Simulation summary

bcc Fe [Im-3m], at 2 GPa by DFT-PBE -> elastic Debye temperature 487.0 K [experiment: Fe (α, Im-3m) at ambient pressure: Debye temperature = 470 K]
Pd-Al compound PdAl2 [No. 225] by DFT-PBE -> elastic Debye temperature 331.8 K
SnZnSeTe [No. 123] by DFT (LDA) -> elastic Debye temperature 236.4 K
Ge8SiC [Imm2] by PET-OMat-S (machine-learned potential) -> elastic Debye temperature 376.0 K
perovskite RbMnF3 [No. 221] by DFT-PBEsol -> elastic Debye temperature 356.4 K [experiment: Debye temperature = 386 K (single crystal, from elastic constants, from single-crystal elastic constants)]
LaSc2S4Cl [No. 123] by DFT (r2SCAN) -> elastic Debye temperature 272.4 K
SnSiO4 [Cmmm] by DFT-PBEsol -> elastic Debye temperature 721.7 K
Li2TaSbO6 [No. 148] by DFT-PBEsol -> elastic Debye temperature 602.8 K
Al4PAs3 [Amm2] by SevenNet-0 (machine-learned potential) -> elastic Debye temperature 390.3 K
strontium aluminum titanium oxide SrAl2TiO6 [No. 123] by DFT-PBEsol -> elastic Debye temperature 794.3 K
barium aluminum germanide BaAlGe [No. 187] by PBEsol+D3(BJ) -> elastic Debye temperature 312.6 K
Ga6P4SbAs [Cm] by GFN1-xTB (tight binding) -> elastic Debye temperature 323.2 K
ordered Hf0.5Zr0.5Ge [No. 59] by MACE-MPA-0 (machine-learned potential) (remark: doubtful) -> elastic Debye temperature 286.9 K
hafnium tungsten nitride HfWN2 [No. 187] by DFT-PBEsol -> elastic Debye temperature 497.4 K
InBP2 [No. 115] by DFT (LDA) -> elastic Debye temperature 428.5 K
ordered InP0.25As0.75 [No. 38] by DFT-PBEsol (remark: doubtful) -> elastic Debye temperature 229.9 K
ordered Si0.5Sn0.5 [No. 194] by DFT (r2SCAN) -> elastic Debye temperature 261.5 K
ZnGeAs2 [No. 160] by SevenNet-0 (machine-learned potential) -> elastic Debye temperature 166.8 K [experiment: ZnGeAs2 (I-42d): Debye temperature = 263 K (from elastic constants)]
TiSiO4 [No. 22] by DFT-PBEsol -> elastic Debye temperature 415.7 K
L11 PtAg [R-3m] by PET-OMat-S (machine-learned potential) -> elastic Debye temperature 250.6 K
ordered Sn1.5Ge0.5SiN4 [No. 6] by SevenNet-0 (machine-learned potential) -> elastic Debye temperature 409.7 K
In4As3Sb [Pmm2] by DFT-PBEsol -> elastic Debye temperature 222.0 K
InSc4N5 [R-3m] by DFT-PBE -> elastic Debye temperature 725.2 K
BaNCOCl [P21/m] by DFT-PBE -> elastic Debye temperature 249.4 K